Computed values

HSE06 gives Hf₂Te (space group #139) an average volume per atom of 21.8 Å3/atom.

AM05 gives MgZrN₂ (space group #141) an average volume per atom of 11.3 Å3/atom.

HISS gives cubic BAs (-3% axial strain in the [001] direction) an average volume per atom of 13.2 Å3/atom. When unstrained BAs (F-43m) is measured, the volume is 13.63 Å³/atom (diffraction).

PBEsol predicts that TaNbSb₂ (space group #25) has an average volume per atom of 20.7 Å3/atom.

LDA predicts that La₃YO (space group #221) (at a pressure of 2 GPa) has an average volume per atom of 25.5 Å3/atom.

r2SCANh predicts that KNa2Au3BiSb (space group R3m) has an average volume per atom of 26.8 Å3/atom.

r2SCAN+rVV10 predicts that Y₃RuNi₂ (space group #123) has an average volume per atom of 19.0 Å3/atom.

HSE06 predicts that Al₄Ga (space group #87) has an average volume per atom of 16.6 Å3/atom.

HSE06 gives Mg₂Hf₂AsP₃ (space group #6) an average volume per atom of 19.1 Å3/atom.

r2SCAN+D3(BJ)-ATM predicts that Na₃TaSe₄ (space group #121) has an average volume per atom of 31.4 Å3/atom.

mBEEF gives Mo2ZnC (space group P-6m2) an average volume per atom of 12.9 Å3/atom.

SCAN+rVV10 gives CdSiF₆ (space group #225) an average volume per atom of 14.8 Å3/atom.

r2SCAN+D3(BJ) predicts that TiTe₂ (space group #160) has an average volume per atom of 27.6 Å3/atom. In the lab, TiTe2 (P-3m1) shows a volume of 26.76 Å³/atom (diffraction).

MACE-MPA-0 (machine-learned potential) gives MgBeGe₂Sb₄ (space group #82) an average volume per atom of 28.9 Å3/atom.

rev-vdW-DF2 predicts that PtPd₂Al (space group #123) has an average volume per atom of 14.8 Å3/atom.

r2SCAN gives Ir₃WO₈ (space group #71) an average volume per atom of 10.9 Å3/atom.